Relaxed structures from a DFT study of B on S's site in ZnS (F-43m)

They can include metastable forms and reference structures, such as a clean host or a free molecule. Learned potentials proposed many of the starting structures, and made any amorphous part.

A periodic cell (BS63Zn64, charge +3), relaxed in r2SCAN:
128
Lattice="-10.7802 0 10.7802 0 10.7802 10.7802 -10.7802 10.7802 0" pbc="T T T"
Zn -10.59 10.722 0.233
Zn -3.01 5.689 3.025
Zn -7.745 10.452 3.047
Zn -10.972 13.626 3.086
S -6.717 6.726 4.042
S -4.033 3.972 4.06
S -9.454 9.407 4.059
S -12.156 12.038 4.101
Zn -5.386 5.385 5.404
Zn -8.054 8.059 5.41
Zn -2.672 8.09 5.431
Zn -5.332 10.774 5.446
Zn -10.762 10.743 5.477
Zn -13.47 13.435 5.474
Zn -8.084 13.438 5.468
Zn -10.775 16.172 5.491
S -6.701 4.013 6.718
S -9.43 6.742 6.721
S -4.023 6.721 6.743
S -6.718 9.422 6.745
S -12.133 9.393 6.761
S -14.821 12.077 6.753
S -9.429 12.099 6.777
S -12.121 14.795 6.767
Zn -10.698 2.82 7.887
Zn -7.986 5.464 7.982
Zn -2.769 10.634 8.015
Zn -10.777 8.064 8.096
Zn -5.368 8.076 8.089
Zn -13.468 10.748 8.11
Zn -8.081 10.738 8.112
Zn -10.778 13.449 8.128
Zn -16.125 13.458 8.067
Zn -5.449 13.463 8.082
Zn -13.478 16.154 8.107
Zn -8.098 16.152 8.113
Zn -10.775 18.844 8.154
S -9.346 4.075 9.3
S -12.13 6.685 9.449
S -6.714 6.734 9.44
S -14.818 9.396 9.445
S -9.439 9.4 9.445
S -17.476 12.07 9.425
S -12.129 12.099 9.445
S -6.746 12.107 9.445
S -14.823 14.799 9.448
S -4.03 9.411 9.473
S -9.43 14.799 9.45
S -12.122 17.482 9.455
Zn -7.747 2.977 10.456
Zn -10.645 5.422 10.65
Zn -3.081 13.489 10.699
Zn -13.433 8.096 10.782
Zn -8.088 8.069 10.78
Zn -5.446 10.733 10.786
Zn -16.097 10.769 10.805
Zn -10.769 10.773 10.783
Zn -8.102 13.45 10.798
Zn -13.447 13.468 10.783
Zn -10.779 16.131 10.8
Zn -16.13 16.185 10.787
Zn -5.496 16.2 10.81
Zn -13.458 18.815 10.797
Zn -8.115 18.826 10.801
B -11.248 1.842 10.864
S -11.698 3.404 11.756
S -14.829 6.739 12.108
S -9.455 6.691 12.135
S -17.502 9.417 12.115
S -12.116 9.422 12.138
S -6.761 9.395 12.146
S -14.79 12.111 12.143
S -9.436 12.105 12.141
S -12.127 14.805 12.148
S -6.758 14.805 12.146
S -9.429 17.484 12.146
S -12.113 20.173 12.146
S -4.091 12.083 12.152
S -17.508 14.809 12.159
S -14.821 17.509 12.153
Zn -8.08 5.407 13.481
Zn -16.146 8.088 13.493
Zn -10.778 8.095 13.467
Zn -13.442 10.774 13.49
Zn -8.1 10.761 13.484
Zn -5.448 13.449 13.481
Zn -16.115 13.453 13.474
Zn -10.773 13.464 13.478
Zn -8.093 16.149 13.501
Zn -13.475 16.153 13.483
Zn -16.185 18.848 13.491
Zn -10.785 18.803 13.474
Zn -13.494 21.498 13.463
S -12.092 6.719 14.848
S -14.797 9.427 14.845
S -9.435 9.402 14.828
S -12.116 12.119 14.838
S -6.745 12.096 14.831
S -14.829 14.811 14.834
S -9.429 14.803 14.836
S -17.531 17.5 14.836
S -12.143 17.516 14.823
S -14.839 20.198 14.829
S -17.481 12.145 14.867
S -20.179 14.827 14.879
Zn -10.768 16.194 16.124
Zn -10.768 10.77 16.151
Zn -13.465 13.47 16.154
Zn -8.072 13.461 16.156
Zn -16.174 16.164 16.174
Zn -18.869 18.856 16.183
Zn -13.484 18.863 16.169
Zn -16.19 21.536 16.181
S -12.081 9.415 17.542
S -9.42 12.102 17.51
S -17.533 14.825 17.522
S -12.148 14.878 17.463
S -14.842 17.525 17.509
S -17.537 20.204 17.535
S -14.791 12.143 17.563
S -20.208 17.526 17.559
Zn -13.492 16.195 18.833
Zn -16.181 18.861 18.864
Zn -18.885 21.537 18.876
S -12.25 12.409 20.097
S -14.943 14.934 20.171
S -17.55 17.541 20.217
S -20.219 20.23 20.281

A periodic cell (BS63Zn64, charge -2, atomic moments summing to 0.6 μB), relaxed in r2SCAN:
128
Lattice="-10.7802 0 10.7802 0 10.7802 10.7802 -10.7802 10.7802 0" pbc="T T T"
Zn -8.419 10.9 2.618
Zn -5.366 2.686 2.684
Zn -8.088 5.397 2.692
Zn -13.38 10.796 2.684
S -4.032 4.036 4.039
S -6.731 6.731 4.043
S -12.067 12.171 4.007
S -9.466 9.377 4.098
Zn -8.089 2.691 5.397
Zn -5.385 5.38 5.384
Zn 0 5.394 5.393
Zn -13.473 8.088 5.389
Zn -8.086 8.082 5.393
Zn -16.149 10.778 5.385
Zn -10.803 10.792 5.362
Zn -13.441 13.444 5.356
S -6.734 4.037 6.737
S -9.44 6.735 6.74
S -4.042 6.733 6.738
S -12.142 9.438 6.748
S -6.734 9.43 6.742
S -14.822 12.135 6.739
S -9.432 12.127 6.736
S -12.131 14.817 6.739
Zn -13.476 5.39 8.085
Zn -8.086 5.393 8.083
Zn -16.171 8.089 8.088
Zn -10.789 8.089 8.081
Zn -5.386 8.091 8.091
Zn -18.842 10.794 8.116
Zn -13.496 10.777 8.092
Zn -8.086 10.786 8.078
Zn -16.204 13.444 8.12
Zn -10.776 13.472 8.079
Zn -13.48 16.16 8.092
Zn -10.779 18.861 8.082
S -9.48 4.101 9.382
S -6.734 6.738 9.436
S -12.149 6.758 9.432
S -9.435 9.434 9.434
S -4.035 9.432 9.435
S -14.856 9.453 9.447
S -12.134 12.127 9.436
S -6.729 12.126 9.437
S -14.832 14.816 9.438
S -9.428 14.819 9.436
S -12.133 17.511 9.434
S -17.578 12.172 9.471
Zn -13.382 2.683 10.791
Zn -16.148 5.384 10.776
Zn -10.814 5.388 10.783
Zn -18.842 8.113 10.794
Zn -13.503 8.101 10.774
Zn -8.086 8.084 10.785
Zn -16.265 10.795 10.793
Zn -10.786 10.781 10.78
Zn -5.364 10.791 10.79
Zn -13.499 13.465 10.793
Zn -8.078 13.476 10.781
Zn -16.197 16.145 10.808
Zn -10.777 16.177 10.784
Zn -13.452 18.889 10.807
Zn -8.489 2.635 10.932
Zn -21.227 10.893 10.864
S -14.819 6.735 12.133
S -9.432 6.741 12.129
S -12.136 9.437 12.128
S -6.729 9.437 12.129
B -20.214 12.077 12.128
S -14.855 12.128 12.13
S -9.433 12.126 12.128
S -4.009 12.127 12.128
S -17.569 14.806 12.096
S -12.133 14.819 12.128
S -6.73 14.819 12.129
S -14.825 17.514 12.125
S -9.432 17.517 12.129
S -12.089 20.227 12.089
S -12.074 4.023 12.163
S -17.557 9.448 12.17
Zn -21.156 13.411 13.33
Zn -13.448 5.364 13.447
Zn -16.194 8.109 13.449
Zn -10.78 8.084 13.472
Zn -13.501 10.791 13.467
Zn -8.079 10.782 13.476
Zn -16.262 13.464 13.468
Zn -10.786 13.476 13.476
Zn -18.831 16.171 13.476
Zn -13.495 16.164 13.482
Zn -16.141 18.883 13.483
Zn -10.802 18.893 13.464
S -12.132 6.739 14.821
S -14.829 9.432 14.822
S -9.429 9.435 14.823
S -17.554 12.088 14.814
S -12.134 12.126 14.82
S -6.73 12.127 14.821
S -14.853 14.808 14.808
S -9.436 14.819 14.822
S -17.494 17.541 14.826
S -12.14 17.506 14.819
S -14.787 20.233 14.812
S -20.164 14.881 14.877
Zn -13.479 8.092 16.165
Zn -16.192 10.806 16.15
Zn -10.778 10.786 16.178
Zn -18.835 13.466 16.154
Zn -13.498 13.481 16.162
Zn -16.169 16.17 16.171
Zn -10.789 16.173 16.17
Zn -18.856 18.871 16.176
S -12.131 9.431 17.515
S -14.822 12.121 17.518
S -9.433 12.126 17.521
S -17.499 14.82 17.535
S -12.143 14.819 17.505
S -20.203 17.515 17.517
S -14.823 17.52 17.518
S -17.503 20.219 17.511
Zn -13.453 10.807 18.887
Zn -16.145 13.481 18.876
Zn -10.81 13.464 18.886
Zn -18.855 16.174 18.867
S -12.09 12.085 20.226
S -14.789 14.809 20.23
S -17.503 17.507 20.219
S -20.179 20.155 20.158

A periodic cell (BS63Zn64, atomic moments summing to 1.8 μB), relaxed in r2SCAN:
128
Lattice="-10.7802 0 10.7802 0 10.7802 10.7802 -10.7802 10.7802 0" pbc="T T T"
Zn -2.692 2.694 0.004
Zn -5.39 5.39 0
Zn -8.088 8.088 0.003
Zn -2.691 0.003 2.695
Zn -5.393 2.696 2.695
Zn -2.686 5.381 2.694
Zn -10.777 8.088 2.692
S -4.043 4.039 4.043
S -6.74 6.737 4.041
S -9.433 9.454 4.019
S -12.104 12.126 4.021
Zn -8.085 2.696 5.388
Zn -2.683 2.694 5.378
Zn -10.781 5.39 5.391
Zn -5.391 5.392 5.389
Zn 0 5.382 5.381
Zn -13.474 8.085 5.39
Zn -8.088 8.1 5.377
Zn -2.695 8.087 5.391
Zn -10.778 10.783 5.387
Zn -8.089 13.475 5.387
S -6.738 4.039 6.738
S -9.428 6.737 6.737
S -4.042 6.735 6.738
S -12.125 9.432 6.735
S -6.74 9.433 6.739
S -14.823 12.13 6.738
S -9.434 12.126 6.743
S -12.127 14.819 6.739
Zn -8.085 0.003 8.09
Zn -10.775 2.694 8.089
Zn -5.402 2.694 8.097
Zn -13.476 5.389 8.085
Zn -8.086 5.381 8.095
Zn -2.695 5.392 8.086
Zn -16.171 8.085 8.087
Zn -10.781 8.086 8.085
Zn -5.39 8.087 8.085
Zn -13.475 10.78 8.085
Zn -8.086 10.782 8.088
Zn -10.781 13.476 8.088
Zn -5.39 13.475 8.085
Zn -8.084 16.171 8.085
S -12.127 6.733 9.433
S -6.739 6.737 9.435
S -14.825 9.432 9.435
S -9.434 9.43 9.434
S -4.043 9.433 9.436
S -12.128 12.124 9.433
S -6.738 12.127 9.434
S -14.822 14.819 9.434
S -9.431 14.821 9.433
S -12.125 17.517 9.436
S -9.429 4.019 9.457
S -17.538 12.127 9.457
Zn -10.779 5.388 10.781
Zn -5.399 5.382 10.781
Zn -13.475 8.086 10.78
Zn -8.087 8.087 10.782
Zn -2.682 8.1 10.784
Zn -16.173 10.782 10.782
Zn -10.78 10.781 10.781
Zn -5.393 10.782 10.782
Zn -13.473 13.476 10.78
Zn -8.085 13.476 10.781
Zn -10.78 16.168 10.78
Zn -21.481 10.859 10.86
Zn -18.943 13.397 10.862
S -12.105 4.02 12.13
S -14.824 6.737 12.133
S -9.431 6.736 12.13
S -12.127 9.43 12.127
S -6.738 9.43 12.13
S -17.541 9.453 12.127
B -20.213 12.134 12.128
S -14.818 12.125 12.126
S -9.432 12.126 12.128
S -4.046 12.124 12.131
S -17.538 14.801 12.126
S -12.127 14.821 12.13
S -6.738 14.82 12.127
S -14.821 17.517 12.125
S -9.432 17.51 12.128
S -12.104 20.233 12.13
Zn -18.941 10.862 13.397
Zn -21.48 13.397 13.395
Zn -16.183 8.1 13.473
Zn -10.779 8.087 13.474
Zn -5.39 8.086 13.477
Zn -13.473 10.782 13.474
Zn -8.085 10.781 13.475
Zn -16.172 13.475 13.472
Zn -10.78 13.476 13.475
Zn -18.864 16.167 13.476
Zn -13.475 16.171 13.476
Zn -8.085 16.168 13.475
S -12.126 6.737 14.822
S -14.821 9.433 14.821
S -9.431 9.43 14.823
S -17.538 12.128 14.801
S -12.127 12.127 14.823
S -6.737 12.124 14.824
S -20.215 14.801 14.803
S -14.824 14.818 14.822
S -9.434 14.82 14.823
S -17.517 17.514 14.824
S -12.124 17.518 14.821
S -14.819 20.212 14.822
Zn -8.084 8.086 16.171
Zn -16.182 10.784 16.16
Zn -10.779 10.782 16.168
Zn -5.391 10.779 16.17
Zn -13.475 13.476 16.171
Zn -16.17 16.169 16.171
S -12.125 9.433 17.518
S -14.822 12.121 17.519
S -9.429 12.124 17.515
S -17.519 14.818 17.516
S -12.125 14.818 17.521
S -20.216 17.517 17.52
S -14.823 17.516 17.518
S -17.519 20.212 17.522
Zn -10.778 8.099 18.878
Zn -13.464 10.784 18.877
S -12.104 12.127 20.237
S -14.82 14.818 20.215
S -17.52 17.518 20.217
S -20.211 20.233 20.236

A periodic cell (BS63Zn64, charge +2, atomic moments summing to 0.6 μB), relaxed in r2SCAN with forces of up to 0.13 eV/Å left:
128
Lattice="-10.7802 0 10.7802 0 10.7802 10.7802 -10.7802 10.7802 0" pbc="T T T"
Zn -10.591 10.723 0.261
Zn -8.062 5.4 2.723
Zn -2.947 5.685 3.01
Zn -7.756 10.495 3.035
Zn -10.968 13.647 3.127
S -4.004 4.017 4.06
S -6.699 6.76 4.053
S -9.459 9.441 4.055
S -12.173 12.07 4.141
Zn -10.759 5.436 5.349
Zn -8.044 2.71 5.374
Zn -5.359 5.413 5.413
Zn -8.048 8.111 5.408
Zn -10.763 10.765 5.487
Zn -13.503 13.458 5.511
Zn -8.066 13.46 5.488
Zn -10.759 16.185 5.51
S -6.688 4.055 6.713
S -9.429 6.8 6.697
S -3.998 6.756 6.75
S -12.143 9.418 6.764
S -6.699 9.456 6.759
S -14.868 12.113 6.794
S -9.42 12.117 6.79
S -12.13 14.818 6.789
Zn -10.695 2.865 7.905
Zn -7.962 5.531 7.969
Zn -2.692 10.688 8.045
Zn -13.464 5.429 8.064
Zn -16.171 8.094 8.084
Zn -10.768 8.098 8.103
Zn -5.343 8.112 8.108
Zn -18.864 10.781 8.095
Zn -13.48 10.779 8.113
Zn -8.056 10.776 8.132
Zn -16.225 13.475 8.144
Zn -10.775 13.471 8.137
Zn -5.375 13.492 8.122
Zn -13.492 16.167 8.138
Zn -8.071 16.169 8.123
Zn -10.765 18.865 8.175
S -9.347 4.206 9.216
S -6.692 6.777 9.444
S -12.129 6.739 9.452
S -14.841 9.438 9.453
S -9.422 9.431 9.453
S -3.986 9.453 9.482
S -17.61 12.141 9.488
S -12.134 12.125 9.455
S -6.71 12.136 9.459
S -14.849 14.81 9.463
S -9.422 14.823 9.459
S -12.124 17.502 9.47
Zn -10.636 5.446 10.649
Zn -8.51 2.548 10.666
Zn -2.795 13.425 10.713
Zn -13.438 8.141 10.778
Zn -8.07 8.095 10.792
Zn -16.172 10.835 10.769
Zn -10.76 10.802 10.792
Zn -5.392 10.779 10.805
Zn -13.477 13.481 10.795
Zn -8.08 13.476 10.799
Zn -16.263 16.09 10.809
Zn -10.781 16.15 10.814
Zn -5.408 16.164 10.799
Zn -13.479 18.813 10.825
Zn -8.09 18.83 10.799
B -10.673 2.032 10.986
S -11.584 3.497 11.819
S -17.717 14.679 12.048
S -14.793 6.745 12.119
S -9.429 6.729 12.135
S -17.498 9.432 12.126
S -6.724 9.429 12.142
S -12.115 9.459 12.145
S -14.833 12.135 12.14
S -9.418 12.134 12.148
S -4.016 12.125 12.144
S -6.724 14.824 12.149
S -14.877 17.473 12.129
S -12.132 14.818 12.151
S -9.421 17.502 12.153
S -12.121 20.193 12.164
Zn -16.229 13.508 13.402
Zn -18.841 16.146 13.441
Zn -16.131 8.103 13.49
Zn -10.743 8.132 13.454
Zn -13.469 10.81 13.487
Zn -8.069 10.787 13.483
Zn -10.765 13.49 13.486
Zn -5.391 13.473 13.474
Zn -13.501 16.162 13.476
Zn -16.182 18.842 13.491
Zn -10.785 18.82 13.481
Zn -13.489 21.527 13.491
S -9.416 9.437 14.832
S -12.116 12.138 14.83
S -6.709 12.126 14.822
S -14.873 14.809 14.795
S -9.411 14.834 14.83
S -17.538 17.49 14.823
S -12.15 17.52 14.812
S -14.836 20.201 14.833
S -12.053 6.75 14.858
S -14.789 9.443 14.854
S -17.473 12.158 14.888
S -20.163 14.847 14.917
Zn -13.476 13.507 16.123
Zn -13.424 8.123 16.216
Zn -16.089 10.804 16.245
Zn -10.738 10.822 16.158
Zn -16.169 16.171 16.168
Zn -18.862 18.859 16.173
Zn -13.479 18.864 16.172
Zn -16.18 21.546 16.187
S -12.157 14.892 17.444
S -12.043 9.447 17.548
S -9.391 12.146 17.5
S -14.834 17.526 17.517
S -17.533 20.206 17.529
S -14.741 12.167 17.583
S -17.492 14.828 17.554
S -20.194 17.543 17.579
S -14.801 14.867 20.227
S -17.5 17.524 20.236
S -11.889 12.321 20.25
S -20.196 20.234 20.288

A periodic cell (BS26Zn27, charge +1), relaxed in r2SCAN:
54
Lattice="-8.0852 0 8.0852 0 8.0852 8.0852 -8.0852 8.0852 0" pbc="T T T"
Zn -8.069 5.421 2.682
Zn -2.723 5.399 2.702
Zn -0.267 2.957 2.962
S -6.708 6.756 4.03
S -4.037 4.015 4.052
S -9.432 9.375 4.051
Zn -10.779 5.392 5.386
Zn -5.383 5.403 5.365
Zn -2.698 8.032 5.386
Zn -8.04 8.06 5.417
Zn -10.783 10.763 5.398
Zn -5.364 10.761 5.425
Zn -8.092 13.491 5.422
S -6.769 4.035 6.719
S -9.429 6.73 6.738
S -4.047 6.71 6.748
S -12.129 9.372 6.745
S -9.436 12.104 6.739
S -6.729 9.43 6.75
Zn -5.147 2.932 7.842
Zn -8.088 0.189 8.046
Zn -13.482 5.411 8.093
Zn -8.075 5.416 8.091
Zn -10.749 8.057 8.127
Zn -5.385 8.084 8.084
Zn -8.075 10.785 8.094
Zn -2.733 10.766 8.058
Zn -10.743 13.499 8.084
S -9.451 4.038 9.398
S -6.737 6.738 9.434
B -14.795 8.835 9.409
S -9.421 9.429 9.438
S -4.049 9.432 9.429
S -6.736 12.132 9.432
S -9.399 14.859 9.403
S -12.136 6.748 9.454
S -12.107 12.123 9.463
Zn -2.715 8.065 10.736
Zn -5.395 5.419 10.771
Zn -8.087 8.085 10.784
Zn -13.453 8.239 10.794
Zn -10.743 10.763 10.805
Zn -5.398 10.788 10.77
S -9.424 6.709 12.119
S -6.739 9.431 12.117
S -14.787 12.126 12.148
S -9.42 12.156 12.112
S -12.123 14.82 12.122
S -12.082 9.436 12.17
Zn -5.427 8.061 13.444
Zn -8.11 10.769 13.432
S -9.484 9.443 14.765
S -12.134 12.152 14.828
S -14.841 14.841 14.836

A periodic cell (BS26Zn27, charge +1), relaxed in r2SCAN with forces of up to 0.19 eV/Å left:
54
Lattice="-8.0852 0 8.0852 0 8.0852 8.0852 -8.0852 8.0852 0" pbc="T T T"
Zn -5.404 5.403 0.006
Zn -8.072 5.449 2.678
Zn -2.732 5.379 2.71
Zn -0.284 2.954 2.986
S -6.71 6.778 4.03
S -4.057 4 4.06
S -9.45 9.379 4.064
Zn -10.786 5.398 5.387
Zn -5.4 5.408 5.365
Zn -2.704 8.018 5.394
Zn -8.052 8.068 5.429
Zn -5.375 10.745 5.44
Zn -10.81 10.759 5.42
Zn -8.108 13.463 5.427
S -6.789 4.034 6.722
S -9.433 6.723 6.745
S -4.061 6.702 6.761
S -12.162 9.354 6.764
S -6.746 9.427 6.767
S -9.449 12.085 6.757
Zn -5.196 2.905 7.864
Zn -8.089 0.193 8.023
Zn -8.095 5.406 8.104
Zn -10.766 8.042 8.136
Zn -5.393 8.086 8.092
Zn -8.091 10.775 8.122
Zn -2.751 10.764 8.056
Zn -10.756 13.492 8.097
S -9.449 4.011 9.406
S -6.748 6.732 9.436
B -14.777 8.874 9.376
S -4.061 9.434 9.436
S -6.746 12.135 9.438
S -9.405 14.868 9.393
S -12.141 6.724 9.467
S -9.447 9.414 9.454
S -12.135 12.107 9.465
Zn -2.719 8.072 10.73
Zn -5.411 5.41 10.772
Zn -8.102 8.074 10.793
Zn -13.433 8.256 10.788
Zn -10.755 10.783 10.812
Zn -5.422 10.782 10.775
S -9.434 6.69 12.128
S -6.755 9.417 12.126
S -9.424 12.174 12.107
S -12.132 14.81 12.111
S -12.074 9.437 12.179
S -14.797 12.1 12.156
Zn -5.442 8.037 13.439
Zn -8.131 10.779 13.422
S -9.494 9.445 14.762
S -12.144 12.147 14.823
S -14.859 14.813 14.829

A periodic cell (BS26Zn27, charge +3), relaxed in r2SCAN with forces of up to 0.11 eV/Å left:
54
Lattice="-8.0852 0 8.0852 0 8.0852 8.0852 -8.0852 8.0852 0" pbc="T T T"
Zn -2.711 2.706 0.058
Zn -2.649 0.106 2.734
Zn -2.647 5.246 2.681
Zn -5.209 7.606 2.883
S -9.242 9.509 3.915
S -4.032 3.975 4.039
S -6.795 6.627 4.083
Zn -10.731 10.719 5.321
Zn -5.391 0.033 5.395
Zn -5.411 5.25 5.378
Zn -10.787 5.421 5.399
Zn -0.104 5.444 5.439
Zn -8.106 8.117 5.365
Zn -5.531 10.928 5.5
Zn -2.511 7.806 5.644
S -6.843 4.019 6.731
S -4.144 6.692 6.742
S -9.448 6.777 6.711
S -6.732 9.42 6.714
S -12.16 9.441 6.782
S -9.474 12.084 6.758
Zn -2.612 5.497 7.946
Zn -0.269 7.785 7.867
Zn -5.514 2.697 7.956
Zn -8.145 5.444 8.071
Zn -10.79 8.084 8.078
Zn -5.418 8.141 8.124
Zn -8.071 10.755 8.079
Zn -5.393 13.383 8.083
S -9.333 3.977 9.419
S -12.072 6.62 9.394
S -6.785 6.776 9.408
S -9.448 9.42 9.41
S -4.03 9.415 9.437
S -6.736 12.072 9.43
S -9.475 14.759 9.491
S -12.392 12.015 9.598
B -13.596 10.707 10.303
Zn -15.814 10.831 10.584
Zn -10.645 10.808 10.733
Zn -8.101 8.119 10.77
Zn -5.393 10.739 10.779
Zn -8.082 13.366 10.772
Zn -5.505 5.665 10.919
S -12.656 9.727 11.591
S -9.499 6.744 12.09
S -6.749 9.4 12.125
S -9.467 12.104 12.156
S -14.862 12.291 12.2
S -12.07 14.905 12.155
Zn -8.093 10.737 13.418
S -9.458 9.424 14.832
S -12.086 12.097 14.808
S -14.8 14.807 14.853

A periodic cell (BS26Zn27, charge +3), relaxed in r2SCAN with forces of up to 0.16 eV/Å left:
54
Lattice="-8.0852 0 8.0852 0 8.0852 8.0852 -8.0852 8.0852 0" pbc="T T T"
Zn -2.699 2.666 0.103
Zn -5.448 5.428 0.12
Zn -5.688 8.146 2.647
Zn -2.763 5.343 2.655
Zn -8.075 10.539 2.731
S -4.075 4.02 4.021
S -6.814 6.739 4.059
S -9.446 9.328 4.075
Zn -2.72 2.663 5.313
Zn -5.436 5.381 5.324
Zn -10.782 5.42 5.445
Zn -2.695 7.947 5.43
Zn -0.246 5.551 5.531
Zn -8.136 8.027 5.483
Zn -5.354 10.838 5.85
S -6.804 4.038 6.709
S -4.112 6.72 6.711
S -12.137 9.379 6.709
S -9.455 12.073 6.698
S -9.467 6.71 6.845
S -6.792 9.391 6.818
Zn -5.122 2.975 7.732
Zn -0.331 7.825 7.753
Zn -2.672 5.428 8.017
Zn -8.114 5.346 8.138
Zn -10.831 8.08 8.139
Zn -5.422 8.063 8.131
Zn -8.125 10.777 8.129
S -12.093 12.172 9.36
S -9.44 14.829 9.438
S -9.34 3.905 9.514
S -6.773 6.7 9.459
S -12.262 6.848 9.521
S -9.479 9.425 9.451
S -4.075 9.397 9.454
S -6.786 12.114 9.454
Zn -5.29 5.488 10.682
Zn -10.688 10.911 10.694
Zn -8.092 8.11 10.755
Zn -2.754 8.071 10.792
Zn -5.428 10.769 10.77
Zn -8.105 13.454 10.794
B -13.917 10.234 11.33
S -14.556 11.838 12.016
S -9.486 6.727 12.055
S -6.774 9.416 12.11
S -12.296 9.686 12.093
S -9.47 12.159 12.158
S -12.141 14.79 12.163
Zn -5.43 8.102 13.414
Zn -8.099 10.774 13.409
S -9.527 9.458 14.744
S -14.828 14.793 14.789
S -12.068 12.225 15.012

A periodic cell (BS26Zn27, charge +3), relaxed in r2SCAN with forces of up to 0.16 eV/Å left:
54
Lattice="-8.0852 0 8.0852 0 8.0852 8.0852 -8.0852 8.0852 0" pbc="T T T"
Zn -5.44 2.704 2.743
Zn -8.084 5.444 2.748
Zn -2.694 5.42 2.829
Zn -0.373 2.992 2.941
S -6.696 6.826 3.991
S -4.091 4.095 4.061
S -9.475 9.424 4.064
Zn -0.32 5.211 5.172
Zn -5.283 0.153 5.335
Zn -2.679 2.811 5.394
Zn -10.764 5.421 5.407
Zn -8.049 8.1 5.392
Zn -2.855 8.128 5.439
Zn -8.073 2.748 5.453
Zn -5.464 5.386 5.46
Zn -5.455 10.781 5.452
S -9.339 6.692 6.721
S -11.983 9.458 6.733
S -4.121 6.738 6.779
S -6.784 9.454 6.772
S -9.449 12.197 6.824
S -6.681 3.894 6.902
S -14.545 7.275 7.356
Zn -0.51 7.935 7.948
Zn -10.512 8.168 7.995
Zn -8.017 5.371 8.104
Zn -2.852 5.38 8.146
Zn -5.453 8.11 8.117
Zn -8.08 10.804 8.13
Zn -2.836 10.797 8.134
Zn -5.384 13.298 8.123
Zn -13.369 10.559 8.235
B -13.546 8.071 8.706
S -12.168 6.884 9.242
S -9.552 4.13 9.415
S -6.77 6.75 9.469
S -4.121 9.443 9.48
S -9.42 9.487 9.497
S -12.199 12.071 9.52
S -6.768 12.151 9.489
S -9.56 14.784 9.523
Zn -5.432 5.438 10.783
Zn -8.056 8.137 10.784
Zn -2.819 8.106 10.827
Zn -13.604 8.413 10.812
Zn -10.748 10.857 10.852
S -9.491 6.857 12.166
S -6.766 9.443 12.197
S -12.169 9.526 12.15
S -14.873 12.147 12.151
S -9.395 12.166 12.186
S -12.186 14.801 12.192
S -9.555 9.519 14.82
S -12.16 12.142 14.788

A periodic cell (BS26Zn27, charge +2, atomic moments summing to 0.6 μB), relaxed in r2SCAN:
54
Lattice="-8.0852 0 8.0852 0 8.0852 8.0852 -8.0852 8.0852 0" pbc="T T T"
Zn -10.762 8.053 2.757
Zn -3.158 5.843 2.915
Zn -7.844 10.592 3.373
S -4.036 4.056 3.983
S -6.833 6.827 4.01
S -9.487 9.339 4.249
Zn -5.401 5.496 5.248
Zn -2.713 2.762 5.427
Zn -10.771 5.345 5.441
Zn -0.068 5.432 5.441
Zn -8.105 8.017 5.568
Zn -5.271 10.769 5.567
S -6.737 4.079 6.546
S -4.074 6.744 6.704
S -12.162 9.433 6.721
S -6.721 9.415 6.822
S -9.461 12.15 6.774
S -9.488 6.664 6.889
Zn -5.148 3.027 7.775
Zn -7.768 5.587 7.886
Zn -2.634 10.493 7.973
Zn -2.71 5.456 8.085
Zn -5.341 8.095 8.139
Zn -8.095 10.799 8.103
Zn -5.408 13.47 8.104
Zn -10.826 8.14 8.152
S -8.413 2.921 9.235
S -12.392 6.968 9.426
S -9.459 9.46 9.444
B -15.485 9.579 9.449
S -12.15 12.149 9.442
S -6.757 12.14 9.441
S -9.437 14.847 9.438
S -6.696 6.718 9.501
S -3.972 9.42 9.489
Zn -13.984 8.447 10.603
Zn -8.112 8.117 10.743
Zn -5.404 10.797 10.73
Zn -10.829 10.765 10.802
Zn -13.447 13.47 10.849
Zn -8.117 13.479 10.784
S -9.447 6.705 12.045
S -12.29 9.449 12.049
S -6.72 9.418 12.069
S -9.474 12.126 12.112
S -12.098 14.795 12.193
S -14.699 12.195 12.357
Zn -10.895 8.073 13.325
Zn -5.422 8.086 13.435
Zn -8.127 10.732 13.351
S -9.431 9.289 14.625
S -14.812 14.822 14.815
S -11.995 12.101 15.005
Zn -8.086 8.04 16.123

A periodic cell (BS26Zn27, charge -1, atomic moments summing to 1.2 μB), relaxed in r2SCAN with forces of up to 0.11 eV/Å left:
54
Lattice="-8.0852 0 8.0852 0 8.0852 8.0852 -8.0852 8.0852 0" pbc="T T T"
Zn -0.031 2.469 2.456
Zn -8.065 5.438 2.725
Zn -2.708 5.388 2.703
S -6.667 6.78 3.999
S -9.461 9.403 4.046
S -4.056 4.027 4.053
Zn -8.065 8.058 5.345
Zn -10.791 5.394 5.397
Zn -5.439 5.38 5.4
Zn -13.517 8.066 5.45
Zn -2.702 8.072 5.394
Zn -10.787 10.775 5.398
Zn -8.068 2.704 5.458
S -9.4 6.707 6.734
S -4.058 6.716 6.742
S -6.749 9.417 6.727
S -9.429 12.116 6.743
S -6.67 3.963 6.818
S -12.114 9.402 6.755
Zn -8.063 5.335 8.08
Zn -13.512 5.444 8.076
Zn -10.756 8.051 8.074
Zn -5.405 8.081 8.084
Zn -8.078 10.781 8.09
Zn -2.748 10.798 8.057
Zn -10.783 13.473 8.09
Zn -8.125 0.258 8.301
Zn -13.464 10.558 8.333
S -9.475 4.03 9.418
S -12.114 6.727 9.432
S -6.745 6.717 9.44
S -9.422 9.42 9.438
S -4.065 9.418 9.444
S -6.744 12.137 9.443
B -14.828 9.386 9.455
S -12.103 12.115 9.467
S -9.455 14.811 9.452
Zn -13.448 8.339 10.579
Zn -8.084 8.082 10.793
Zn -10.742 10.797 10.821
Zn -5.411 10.779 10.789
Zn -13.519 13.423 10.804
Zn -10.817 16.135 10.808
S -9.431 6.718 12.136
S -14.906 12.052 12.069
S -12.179 14.796 12.149
S -12.092 9.442 12.152
S -6.745 9.421 12.156
S -9.398 12.137 12.165
Zn -13.517 10.789 13.427
Zn -16.138 13.472 13.479
S -9.483 9.438 14.818
S -12.182 12.138 14.806
S -14.909 14.873 14.889
